Relaxed structures from a DFT study of Sn on Cd's site in CdTe (F-43m)

They can include metastable forms and reference structures, such as a clean host or a free molecule. Learned potentials proposed many of the starting structures, and made any amorphous part.

A periodic cell (Cd26SnTe27, charge +2), relaxed in r2SCAN+rVV10 with forces of up to 0.11 eV/Å left:
54
Lattice="9.7754 0 -9.7754 0 9.7754 -9.7754 9.7754 9.7754 0" pbc="T T T"
Te 11.41 11.402 -17.909
Te 14.674 14.669 -17.905
Te 17.93 17.915 -17.932
Te 14.669 11.423 -14.66
Te 11.425 14.661 -14.66
Te 17.906 14.664 -14.668
Te 14.664 17.906 -14.663
Te 11.401 8.151 -14.63
Te 8.155 11.389 -14.64
Cd 6.528 6.536 -13.022
Cd 9.775 9.783 -12.996
Cd 13.019 13.025 -13.01
Te 11.39 4.907 -11.394
Te 8.14 8.145 -11.408
Te 14.629 8.148 -11.399
Te 4.907 11.392 -11.387
Te 11.4 11.402 -11.399
Te 17.912 11.394 -11.418
Te 8.151 14.628 -11.402
Te 14.651 14.669 -11.419
Te 11.399 17.919 -11.396
Sn 9.778 0.017 -9.774
Cd 9.774 6.565 -9.777
Cd 6.551 9.783 -9.774
Cd 12.998 9.783 -9.77
Cd 9.776 13.016 -9.772
Cd 6.465 3.311 -9.709
Cd 3.301 6.486 -9.689
Te 8.153 4.906 -8.164
Te 14.64 11.39 -8.159
Te 11.403 8.142 -8.144
Te 4.917 8.152 -8.146
Te 8.15 11.399 -8.148
Te 11.398 14.633 -8.149
Cd 6.472 0.074 -6.473
Cd 3.265 3.262 -6.512
Cd 9.692 3.319 -6.464
Cd 0.08 6.484 -6.468
Cd 6.512 6.505 -6.506
Cd 13.026 6.543 -6.528
Cd 3.306 9.706 -6.465
Cd 9.773 9.778 -6.546
Cd 6.54 13.028 -6.535
Te 4.888 4.871 -4.889
Te 8.155 8.14 -4.913
Te 11.394 11.388 -4.914
Cd 3.311 0.083 -3.306
Cd 0.077 3.31 -3.309
Cd 6.509 3.259 -3.262
Cd 3.27 6.502 -3.267
Cd 9.711 6.473 -3.297
Cd 6.469 9.692 -3.305
Cd 3.304 3.319 -0.066
Cd 6.478 6.483 -0.081

A periodic cell (Cd26SnTe27), relaxed in r2SCAN+rVV10:
54
Lattice="9.7754 0 -9.7754 0 9.7754 -9.7754 9.7754 9.7754 0" pbc="T T T"
Cd 16.257 16.296 -19.503
Te 11.33 11.367 -18.035
Te 14.625 14.6 -17.947
Te 17.685 17.825 -17.64
Cd 9.77 6.5 -16.238
Te 11.401 8.173 -14.676
Te 14.651 11.369 -14.71
Te 11.41 14.601 -14.738
Te 17.922 14.613 -14.654
Te 14.666 17.861 -14.673
Te 8.141 11.447 -14.631
Cd 13.053 13.034 -13.077
Cd 9.867 16.287 -13.085
Cd 6.557 6.516 -13.041
Cd 13.056 6.596 -13.029
Cd 9.784 9.809 -13.033
Cd 16.32 9.841 -13.025
Te 11.702 17.83 -11.636
Te 11.414 4.944 -11.41
Te 8.155 8.154 -11.417
Te 14.694 8.186 -11.386
Te 4.943 11.439 -11.417
Te 11.416 11.428 -11.415
Te 17.92 11.507 -11.411
Te 14.708 14.615 -11.448
Te 8.197 14.75 -11.377
Sn 9.683 19.231 -9.873
Cd 3.347 6.483 -9.813
Cd 9.771 6.552 -9.761
Cd 6.531 9.785 -9.779
Cd 13.038 9.813 -9.774
Cd 9.786 13.055 -9.777
Cd 6.511 3.3 -9.729
Te 4.9 8.147 -8.162
Te 8.163 11.407 -8.155
Te 11.399 14.721 -8.175
Te 8.137 4.931 -8.128
Te 11.419 8.159 -8.147
Te 14.634 11.447 -8.129
Cd 9.748 3.233 -6.571
Cd 13.038 6.501 -6.552
Cd 3.218 9.799 -6.594
Cd 3.24 3.342 -6.523
Cd 6.519 6.575 -6.471
Cd 9.79 9.793 -6.515
Cd 6.514 13.031 -6.53
Cd 6.409 0.102 -6.399
Te 4.888 4.922 -4.868
Te 8.182 8.169 -4.857
Te 11.424 11.432 -4.909
Cd 3.397 0.096 -3.369
Cd 0.056 3.301 -3.262
Cd 6.565 3.361 -3.222
Cd 3.233 3.25 -0.062

A periodic cell (Cd26SnTe27, charge +1, atomic moments summing to 0.7 μB), relaxed in r2SCAN+rVV10:
54
Lattice="9.7754 0 -9.7754 0 9.7754 -9.7754 9.7754 9.7754 0" pbc="T T T"
Te 11.454 11.478 -17.867
Te 14.675 14.668 -17.902
Te 17.851 17.87 -17.833
Te 11.427 14.659 -14.661
Te 17.909 14.658 -14.655
Te 14.666 17.9 -14.66
Te 11.405 8.152 -14.645
Te 8.148 11.401 -14.645
Te 14.679 11.408 -14.65
Cd 6.527 6.531 -13.02
Cd 9.779 9.787 -13.012
Cd 13.034 13.03 -13.023
Te 11.5 17.87 -11.475
Te 11.401 4.91 -11.398
Te 14.652 8.146 -11.396
Te 8.14 8.153 -11.404
Te 4.902 11.407 -11.393
Te 11.404 11.407 -11.4
Te 17.89 11.468 -11.436
Te 8.154 14.654 -11.398
Te 14.663 14.661 -11.416
Cd 9.773 6.555 -9.776
Sn 0.014 9.755 -9.763
Cd 6.531 9.789 -9.768
Cd 13.015 9.783 -9.773
Cd 9.776 13.031 -9.768
Cd 6.477 3.306 -9.725
Cd 3.301 6.492 -9.726
Te 8.149 4.907 -8.151
Te 14.647 11.397 -8.15
Te 11.404 8.145 -8.142
Te 4.902 8.152 -8.14
Te 8.151 11.402 -8.14
Te 11.398 14.654 -8.146
Cd 6.467 0.053 -6.464
Cd 3.26 3.268 -6.516
Cd 9.72 3.318 -6.468
Cd 0.041 6.492 -6.467
Cd 6.514 6.519 -6.505
Cd 13.03 6.536 -6.524
Cd 3.293 9.752 -6.477
Cd 9.774 9.778 -6.524
Cd 6.53 13.032 -6.519
Te 4.888 4.877 -4.888
Te 8.158 8.137 -4.889
Te 11.403 11.396 -4.902
Cd 3.319 0.058 -3.306
Cd 0.058 3.305 -3.294
Cd 6.517 3.27 -3.254
Cd 3.271 6.518 -3.264
Cd 9.759 6.489 -3.278
Cd 6.509 9.735 -3.267
Cd 3.303 3.325 -0.04
Cd 6.497 6.503 -0.035

A periodic cell (Cd26SnTe27), relaxed in r2SCAN+rVV10 with forces of up to 0.13 eV/Å left:
54
Lattice="9.7754 0 -9.7754 0 9.7754 -9.7754 9.7754 9.7754 0" pbc="T T T"
Cd 16.246 16.28 -19.442
Te 11.215 11.191 -18.128
Te 14.57 14.544 -17.971
Te 17.699 17.839 -17.615
Cd 13.017 16.227 -16.317
Cd 9.756 6.476 -16.22
Te 11.369 14.547 -14.76
Te 14.588 11.332 -14.748
Te 17.881 14.588 -14.678
Te 14.655 17.846 -14.696
Te 11.4 8.125 -14.648
Te 8.153 11.426 -14.613
Cd 16.277 9.84 -13.055
Cd 13.028 13.008 -13.085
Cd 9.897 16.283 -13.084
Cd 16.317 16.287 -13.058
Cd 13.089 6.565 -13.009
Cd 9.784 9.77 -13.011
Te 11.745 17.814 -11.613
Te 17.879 11.533 -11.468
Te 14.687 14.605 -11.47
Te 11.424 4.903 -11.419
Te 8.153 8.118 -11.412
Te 14.712 8.172 -11.37
Te 4.963 11.44 -11.422
Te 11.413 11.406 -11.402
Te 8.202 14.776 -11.359
Cd 6.522 3.326 -9.756
Cd 3.386 6.466 -9.779
Cd 9.809 6.533 -9.77
Cd 6.561 9.792 -9.787
Cd 13.056 9.804 -9.765
Cd 9.803 13.074 -9.784
Te 4.941 8.144 -8.153
Te 8.179 11.418 -8.158
Te 11.41 14.723 -8.158
Te 8.167 4.914 -8.136
Te 11.434 8.148 -8.144
Te 14.656 11.457 -8.143
Cd 9.748 3.14 -6.631
Cd 3.161 9.732 -6.624
Cd 3.274 3.348 -6.526
Cd 6.586 6.586 -6.468
Cd 9.82 9.811 -6.525
Cd 6.47 12.995 -6.546
Cd 6.4 0.115 -6.387
Te 4.928 4.932 -4.88
Te 11.456 11.44 -4.912
Te 8.218 8.192 -4.843
Cd 3.416 0.089 -3.365
Cd 0.049 3.301 -3.299
Cd 6.591 3.374 -3.22
Sn 9.527 9.316 -0.281
Cd 3.158 3.14 -0.052

A periodic cell (Cd26SnTe27), relaxed in r2SCAN+rVV10:
54
Lattice="9.7754 0 -9.7754 0 9.7754 -9.7754 9.7754 9.7754 0" pbc="T T T"
Te 11.276 11.248 -18.054
Te 14.565 14.572 -17.921
Te 17.611 17.862 -17.588
Cd 16.232 13.012 -16.277
Cd 9.684 6.511 -16.189
Te 14.625 11.315 -14.682
Te 11.375 14.542 -14.736
Te 14.637 17.841 -14.654
Te 11.352 8.161 -14.638
Te 8.102 11.467 -14.597
Te 17.873 14.578 -14.615
Cd 13.024 12.992 -13.059
Cd 9.876 16.29 -13.096
Cd 9.791 3.26 -12.999
Cd 13.012 6.587 -12.999
Cd 9.732 9.811 -13.001
Cd 16.305 9.787 -13.003
Cd 16.273 16.26 -13.004
Te 11.784 17.82 -11.729
Te 11.383 4.912 -11.389
Te 8.112 8.135 -11.401
Te 14.648 8.178 -11.357
Te 11.364 11.428 -11.377
Te 17.948 11.393 -11.362
Te 4.942 11.478 -11.407
Te 14.693 14.547 -11.414
Te 8.177 14.82 -11.349
Sn 9.694 19.066 -9.904
Cd 12.947 3.2 -9.801
Cd 3.351 6.49 -9.829
Cd 9.748 6.545 -9.753
Cd 6.52 9.808 -9.773
Cd 9.759 13.108 -9.758
Cd 6.534 3.232 -9.723
Cd 16.196 6.528 -9.668
Cd 12.998 9.818 -9.744
Te 4.899 8.143 -8.161
Te 11.356 14.798 -8.165
Te 8.132 4.891 -8.126
Te 11.383 8.152 -8.127
Te 8.139 11.435 -8.146
Te 14.588 11.466 -8.107
Cd 9.737 3.166 -6.589
Cd 3.194 9.745 -6.567
Cd 3.212 3.417 -6.536
Cd 12.988 6.489 -6.517
Cd 6.531 6.566 -6.491
Cd 9.77 9.82 -6.513
Cd 6.339 0.136 -6.342
Te 4.872 4.96 -4.863
Te 8.178 8.162 -4.865
Te 11.407 11.475 -4.929
Cd 3.42 0.18 -3.41
Cd 6.557 3.428 -3.202

A periodic cell (Cd63SnTe64, charge +2), relaxed in r2SCAN+rVV10:
128
Lattice="-13.0339 0 13.0339 0 13.0339 13.0339 -13.0339 13.0339 0" pbc="T T T"
Sn 0.001 -0.002 -0.001
Cd -6.519 6.517 0.002
Cd -3.311 3.31 0.073
Cd -9.727 9.729 0.081
Cd -3.309 0.076 3.308
Cd -6.534 3.269 3.27
Cd -0.079 3.312 3.31
Cd -9.759 6.495 3.274
Cd -3.274 6.53 3.271
Cd -12.955 9.729 3.308
Cd -6.497 9.757 3.276
Cd -9.725 12.958 3.31
Te -4.886 4.88 4.886
Te -8.144 8.142 4.889
Te -11.407 11.408 4.92
Te -14.658 14.656 4.914
Cd -6.516 0.001 6.516
Cd -9.762 3.269 6.498
Cd -3.272 3.269 6.535
Cd -13.031 6.517 6.514
Cd -6.516 6.509 6.517
Cd -0.002 6.518 6.519
Cd -16.288 9.779 6.532
Cd -9.758 9.757 6.537
Cd -3.274 9.756 6.498
Cd -6.516 13.031 6.516
Cd -9.78 16.289 6.534
Cd -13.033 13.034 6.564
Te -8.147 4.88 8.147
Te -11.412 8.143 8.147
Te -4.888 8.141 8.146
Te -8.146 11.413 8.147
Te -17.921 14.652 8.149
Te -14.653 17.918 8.146
Te -14.666 11.402 8.156
Te -11.402 14.666 8.159
Cd -9.723 0.079 9.724
Cd -12.957 3.311 9.723
Cd -0.075 9.725 9.728
Cd -3.309 12.954 9.724
Cd -6.5 3.269 9.764
Cd -16.29 6.534 9.777
Cd -9.76 6.53 9.761
Cd -3.274 6.494 9.759
Cd -19.537 9.779 9.781
Cd -13.028 9.78 9.779
Cd -6.535 9.757 9.759
Cd -16.287 13.039 9.782
Cd -9.783 13.025 9.783
Cd -13.041 16.286 9.784
Cd -6.533 16.286 9.778
Cd -9.778 19.535 9.781
Te -11.41 4.914 11.411
Te -8.147 8.144 11.412
Te -14.667 8.156 11.401
Te -17.912 11.401 11.402
Te -11.408 11.403 11.408
Te -4.917 11.407 11.408
Te -21.154 14.656 11.413
Te -14.66 14.657 11.408
Te -8.158 14.665 11.402
Te -17.92 17.917 11.414
Te -11.402 17.911 11.402
Te -14.659 21.147 11.407
Cd -9.724 3.312 12.96
Cd -6.514 6.518 13.031
Cd -13.034 6.566 13.033
Cd -3.305 9.727 12.953
Cd -16.287 9.78 13.041
Cd -9.78 9.78 13.027
Cd -19.504 13.033 13.036
Cd -13.034 13.031 13.034
Cd -6.564 13.033 13.032
Cd -16.284 16.285 13.027
Cd -9.783 16.285 13.041
Cd -13.033 19.506 13.035
Te -14.659 4.914 14.655
Te -17.921 8.144 14.654
Te -11.4 8.156 14.666
Te -21.15 11.408 14.662
Te -14.659 11.403 14.661
Te -8.155 11.401 14.666
Te -24.451 14.653 14.652
Te -17.909 14.666 14.667
Te -11.407 14.656 14.661
Te -4.914 14.656 14.655
Te -21.185 17.916 14.675
Te -14.665 17.91 14.666
Te -8.147 17.918 14.653
Te -11.408 21.15 14.661
Te -17.911 21.189 14.67
Te -14.653 24.451 14.651
Cd -9.779 6.533 16.289
Cd -13.04 9.779 16.288
Cd -6.53 9.778 16.286
Cd -16.285 13.025 16.285
Cd -9.781 13.038 16.286
Cd -19.532 16.29 16.29
Cd -13.027 16.285 16.284
Cd -16.287 19.537 16.287
Te -14.655 8.143 17.919
Te -17.919 11.412 17.921
Te -11.401 11.4 17.912
Te -21.186 14.675 17.915
Te -14.665 14.665 17.909
Te -8.147 14.652 17.919
Te -24.429 17.915 17.915
Te -17.919 17.925 17.925
Te -11.413 17.917 17.92
Te -21.176 21.178 17.923
Te -14.671 21.189 17.913
Te -17.913 24.428 17.913
Cd -9.778 9.779 19.536
Cd -13.036 13.031 19.504
Cd -16.286 16.287 19.535
Cd -19.55 19.551 19.55
Te -14.659 11.405 21.151
Te -17.913 14.672 21.187
Te -11.411 14.656 21.152
Te -21.176 17.924 21.178
Te -14.673 17.916 21.186
Te -24.428 21.187 21.189
Te -17.926 21.18 21.177
Te -21.187 24.429 21.188
Te -14.651 14.651 24.449
Te -17.916 17.916 24.426
Te -21.19 21.189 24.432
Te -24.447 24.45 24.448

A periodic cell (Cd63SnTe64), relaxed in r2SCAN+rVV10:
128
Lattice="-13.0339 0 13.0339 0 13.0339 13.0339 -13.0339 13.0339 0" pbc="T T T"
Cd -3.281 3.29 0.039
Cd -6.487 6.496 0.015
Cd -0.028 3.225 3.223
Cd -9.789 6.561 3.246
Cd -6.537 3.3 3.274
Cd -3.263 6.544 3.28
Cd -13.044 9.728 3.332
Cd -3.378 0.071 3.39
Te -4.891 4.912 4.904
Te -8.146 8.164 4.89
Te -11.41 11.415 4.886
Te -14.672 14.689 4.922
Cd -6.512 0.039 6.52
Cd -9.769 3.295 6.507
Cd -3.254 3.305 6.547
Cd -13.02 6.499 6.544
Cd -6.51 6.555 6.534
Cd -16.291 9.761 6.527
Cd -9.773 9.798 6.517
Cd -13.041 13.032 6.523
Cd -9.785 16.267 6.495
Te -11.4 8.16 8.146
Te -14.667 11.402 8.149
Te -8.139 4.911 8.15
Te -4.871 8.173 8.165
Te -8.141 11.412 8.153
Te -17.91 14.685 8.155
Te -11.409 14.658 8.15
Te -14.655 17.953 8.176
Cd -9.637 0.067 9.659
Cd -12.997 3.29 9.761
Cd -6.484 3.305 9.777
Cd -16.284 6.502 9.782
Cd -9.763 6.549 9.775
Cd -19.529 9.76 9.769
Cd -13.033 9.781 9.78
Cd -6.496 9.808 9.794
Cd -16.288 13.041 9.777
Cd -9.774 13.039 9.782
Cd -13.027 16.298 9.78
Cd -6.515 16.279 9.774
Cd -16.252 19.614 9.811
Te -11.398 4.918 11.403
Te -14.665 8.149 11.403
Te -8.135 8.165 11.408
Te -17.915 11.402 11.399
Te -11.402 11.407 11.41
Te -4.859 11.427 11.428
Te -21.136 14.687 11.396
Te -14.655 14.665 11.406
Te -8.147 14.665 11.416
Te -11.402 17.931 11.409
Te -17.887 17.953 11.408
Te -14.626 21.252 11.434
Sn -13.119 25.785 12.948
Cd -9.801 3.233 12.994
Cd -13.04 6.531 13.04
Cd -6.551 6.485 13.029
Cd -22.72 9.717 13.013
Cd -16.288 9.78 13.036
Cd -9.774 9.78 13.04
Cd -19.537 13.03 13.031
Cd -13.029 13.039 13.037
Cd -6.516 13.039 13.045
Cd -16.282 16.298 13.034
Cd -9.775 16.301 13.039
Cd -13.026 19.569 13.036
Cd -16.34 22.781 13.084
Te -24.49 14.625 14.599
Te -21.21 17.877 14.643
Te -14.671 4.912 14.677
Te -11.404 8.149 14.666
Te -17.918 8.156 14.668
Te -21.171 11.403 14.654
Te -14.656 11.406 14.663
Te -8.144 11.408 14.67
Te -17.909 14.662 14.657
Te -11.401 14.668 14.666
Te -4.913 14.691 14.685
Te -14.651 17.93 14.658
Te -8.162 17.945 14.671
Te -17.967 21.126 14.676
Te -11.411 21.23 14.651
Te -14.891 24.306 14.938
Cd -22.843 13.028 16.244
Cd -9.787 6.488 16.275
Cd -19.543 9.79 16.301
Cd -13.029 9.781 16.297
Cd -16.283 13.038 16.293
Cd -9.773 13.042 16.297
Cd -19.564 16.274 16.279
Cd -13.028 16.3 16.293
Cd -16.298 19.533 16.296
Cd -19.564 22.794 16.294
Te -14.659 8.163 17.935
Te -17.907 11.409 17.928
Te -11.398 11.407 17.925
Te -21.205 14.636 17.887
Te -14.649 14.662 17.921
Te -8.151 14.682 17.922
Te -24.452 17.874 17.883
Te -17.93 17.892 17.913
Te -11.397 17.943 17.908
Te -21.187 21.142 17.908
Te -14.677 21.127 17.963
Te -17.975 24.406 17.975
Cd -13.032 6.481 19.511
Cd -19.564 13.037 19.533
Cd -16.291 16.283 19.549
Cd -19.551 19.528 19.544
Cd -22.799 22.793 19.531
Cd -16.27 9.805 19.577
Cd -13.024 13.035 19.556
Te -24.413 21.119 21.126
Te -21.122 24.404 21.126
Te -14.633 11.418 21.214
Te -17.929 14.653 21.167
Te -11.387 14.683 21.166
Te -21.18 17.884 21.16
Te -14.664 17.909 21.179
Te -17.917 21.148 21.177
Cd -16.283 13.067 22.813
Cd -22.793 19.524 22.793
Cd -25.997 22.775 22.759
Te -24.157 24.306 24.215
Te -14.698 14.764 24.406
Te -17.923 17.91 24.435
Te -21.125 21.118 24.413

A periodic cell (Cd63SnTe64, charge +1, atomic moments summing to 0.7 μB), relaxed in r2SCAN+rVV10:
128
Lattice="-13.0339 0 13.0339 0 13.0339 13.0339 -13.0339 13.0339 0" pbc="T T T"
Cd -3.3 3.303 0.045
Cd -6.513 6.519 0.007
Cd -9.729 9.735 0.043
Sn -13.023 13.021 0.004
Cd -3.309 0.051 3.31
Cd -6.53 3.271 3.264
Cd -0.049 3.309 3.304
Cd -9.77 6.512 3.263
Cd -3.269 6.532 3.27
Cd -12.995 9.737 3.304
Cd -6.509 9.773 3.271
Cd -9.737 13.002 3.298
Te -4.888 4.887 4.888
Te -8.146 8.144 4.888
Te -11.405 11.411 4.902
Te -14.662 14.666 4.909
Cd -6.513 0.011 6.517
Cd -9.767 3.27 6.503
Cd -3.266 3.273 6.532
Cd -13.025 6.518 6.521
Cd -6.516 6.517 6.517
Cd -0.002 6.518 6.519
Cd -16.289 9.777 6.53
Cd -9.763 9.774 6.524
Cd -3.262 9.769 6.514
Cd -13.033 13.036 6.542
Cd -6.512 13.031 6.521
Cd -9.775 16.291 6.527
Te -8.144 4.887 8.145
Te -4.886 8.143 8.147
Te -11.404 8.154 8.145
Te -14.664 11.405 8.154
Te -8.143 11.41 8.15
Te -17.919 14.663 8.151
Te -11.403 14.666 8.154
Te -14.656 17.924 8.151
Cd -9.718 0.053 9.722
Cd -12.985 3.304 9.734
Cd -0.028 9.735 9.737
Cd -3.285 12.997 9.746
Cd -6.503 3.273 9.77
Cd -16.288 6.525 9.779
Cd -9.761 6.534 9.765
Cd -3.26 6.515 9.771
Cd -19.538 9.776 9.779
Cd -13.03 9.78 9.777
Cd -6.519 9.77 9.768
Cd -16.289 13.037 9.781
Cd -9.779 13.029 9.779
Cd -13.037 16.29 9.781
Cd -6.521 16.287 9.777
Cd -9.772 19.54 9.78
Te -11.405 4.914 11.405
Te -14.665 8.155 11.403
Te -8.14 8.15 11.41
Te -17.915 11.403 11.406
Te -11.406 11.404 11.408
Te -4.898 11.409 11.409
Te -21.16 14.668 11.409
Te -14.66 14.66 11.408
Te -8.153 14.664 11.403
Te -17.914 17.925 11.409
Te -11.403 17.917 11.404
Te -14.656 21.173 11.409
Cd -9.73 3.313 12.989
Cd -13.034 6.549 13.034
Cd -6.512 6.521 13.03
Cd -3.295 9.741 12.997
Cd -16.289 9.78 13.039
Cd -9.776 9.778 13.03
Cd -19.526 13.036 13.036
Cd -13.033 13.032 13.035
Cd -6.543 13.033 13.033
Cd -16.287 16.29 13.032
Cd -9.78 16.289 13.038
Cd -13.033 19.53 13.035
Te -14.663 4.912 14.661
Te -17.922 8.154 14.662
Te -11.4 8.154 14.666
Te -21.165 11.41 14.665
Te -14.659 11.403 14.665
Te -8.15 11.4 14.666
Te -24.382 14.733 14.719
Te -17.914 14.666 14.666
Te -11.405 14.658 14.663
Te -4.907 14.664 14.661
Te -21.169 17.93 14.674
Te -14.663 17.917 14.666
Te -8.15 17.924 14.657
Te -17.922 21.176 14.672
Te -11.408 21.171 14.662
Te -14.728 24.388 14.734
Cd -9.775 6.527 16.292
Cd -13.035 9.778 16.292
Cd -6.523 9.776 16.291
Cd -16.289 13.028 16.29
Cd -9.778 13.034 16.29
Cd -19.54 16.292 16.295
Cd -13.03 16.288 16.29
Cd -16.288 19.543 16.294
Te -14.657 8.148 17.925
Te -17.917 11.407 17.926
Te -11.4 11.4 17.918
Te -21.172 14.67 17.93
Te -14.664 14.662 17.916
Te -8.147 14.659 17.919
Te -24.428 17.927 17.928
Te -17.918 17.921 17.927
Te -11.409 17.923 17.917
Te -21.175 21.177 17.923
Te -14.669 21.175 17.931
Te -17.927 24.429 17.931
Cd -9.772 9.776 19.542
Cd -13.034 13.031 19.528
Cd -16.288 16.288 19.546
Cd -19.549 19.548 19.552
Te -14.656 11.405 21.171
Te -17.919 14.666 21.181
Te -11.405 14.664 21.16
Te -21.175 17.919 21.182
Te -14.669 17.927 21.177
Te -24.424 21.171 21.174
Te -17.921 21.176 21.181
Te -21.165 24.428 21.172
Te -14.705 14.723 24.394
Te -17.925 17.927 24.431
Te -21.17 21.173 24.432
Te -24.358 24.384 24.37

A periodic cell (Cd63SnTe64), relaxed in r2SCAN+rVV10:
128
Lattice="-13.0339 0 13.0339 0 13.0339 13.0339 -13.0339 13.0339 0" pbc="T T T"
Cd -3.299 3.325 0.035
Cd -6.487 6.497 0.019
Cd -0.032 3.144 3.167
Cd -9.868 12.986 3.171
Cd -6.531 3.305 3.276
Cd -9.781 6.562 3.256
Cd -3.403 0.087 3.421
Cd -13.053 9.712 3.356
Te -4.878 4.909 4.907
Te -8.131 8.159 4.9
Te -11.413 11.388 4.912
Te -14.67 14.681 4.942
Cd -6.514 0.039 6.525
Cd -9.753 3.304 6.505
Cd -13.021 6.501 6.539
Cd -6.486 6.562 6.542
Cd -9.76 9.78 6.539
Cd -13.041 13.02 6.541
Cd -6.561 13.017 6.476
Cd -9.794 16.252 6.48
Cd -3.247 3.313 6.561
Te -8.122 4.913 8.152
Te -11.399 8.143 8.158
Te -4.854 8.179 8.177
Te -14.675 11.387 8.156
Te -8.135 11.399 8.174
Te -17.909 14.683 8.159
Te -11.409 14.654 8.16
Te -14.652 17.961 8.191
Cd -9.61 0.076 9.651
Cd -12.997 3.312 9.725
Cd -6.471 3.315 9.784
Cd -9.754 6.535 9.786
Cd -13.032 9.775 9.784
Cd -6.484 9.801 9.818
Cd -16.289 13.04 9.78
Cd -9.773 13.035 9.788
Cd -13.029 16.299 9.786
Cd -6.53 16.281 9.763
Cd -9.768 19.524 9.758
Cd -16.24 19.631 9.833
Te -11.396 4.896 11.405
Te -14.665 8.137 11.403
Te -8.132 8.153 11.421
Te -17.913 11.39 11.398
Te -11.403 11.401 11.414
Te -4.846 11.424 11.447
Te -21.124 14.686 11.402
Te -14.658 14.662 11.412
Te -8.146 14.664 11.419
Te -11.407 17.932 11.418
Te -17.882 17.961 11.42
Te -14.623 21.281 11.452
Sn -0.237 12.631 12.794
Cd -9.873 3.144 13.002
Cd -13.033 6.523 13.033
Cd -22.694 9.704 13.038
Cd -16.284 9.776 13.038
Cd -9.772 9.778 13.044
Cd -19.525 13.027 13.029
Cd -13.028 13.039 13.041
Cd -6.513 13.042 13.049
Cd -16.282 16.3 13.04
Cd -9.774 16.305 13.041
Cd -13.029 19.582 13.039
Cd -19.621 19.477 13.05
Cd -16.347 22.783 13.137
Te -24.617 14.46 14.487
Te -21.265 17.818 14.634
Te -14.658 4.902 14.678
Te -17.908 8.145 14.673
Te -11.402 8.141 14.667
Te -21.147 11.394 14.666
Te -14.654 11.402 14.667
Te -8.144 11.408 14.672
Te -17.908 14.658 14.663
Te -11.399 14.667 14.669
Te -4.908 14.696 14.684
Te -14.651 17.933 14.663
Te -8.159 17.945 14.674
Te -17.997 21.102 14.68
Te -11.407 21.227 14.665
Te -14.899 24.321 14.992
Cd -16.279 6.541 16.32
Cd -19.52 9.784 16.316
Cd -13.024 9.779 16.297
Cd -6.547 9.754 16.302
Cd -16.28 13.036 16.298
Cd -9.768 13.047 16.299
Cd -19.595 16.251 16.277
Cd -13.026 16.305 16.294
Cd -22.835 19.496 16.273
Cd -16.32 19.517 16.3
Te -24.472 17.82 17.845
Te -14.646 8.158 17.943
Te -17.887 11.401 17.944
Te -11.395 11.407 17.925
Te -21.252 14.598 17.856
Te -14.647 14.663 17.924
Te -8.143 14.684 17.924
Te -17.96 17.872 17.906
Te -11.393 17.942 17.912
Te -21.209 21.126 17.899
Te -14.697 21.106 17.97
Te -17.993 24.401 17.979
Cd -16.307 16.277 19.539
Cd -26.054 19.481 19.49
Cd -19.568 19.523 19.538
Cd -22.804 22.789 19.53
Cd -16.239 9.811 19.598
Cd -13.014 13.044 19.557
Cd -16.305 22.796 19.56
Te -17.963 14.642 21.142
Te -21.202 17.877 21.149
Te -24.425 21.106 21.115
Te -21.121 24.399 21.116
Te -14.615 11.432 21.236
Te -11.371 14.686 21.163
Te -14.682 17.915 21.158
Te -17.931 21.142 21.169
Cd -16.309 13.079 22.801
Cd -16.291 19.543 22.806
Cd -25.965 22.787 22.772
Cd -19.536 22.794 22.802
Te -24.095 24.306 24.22
Te -14.734 14.821 24.369
Te -17.94 17.919 24.418
Te -21.123 21.105 24.414
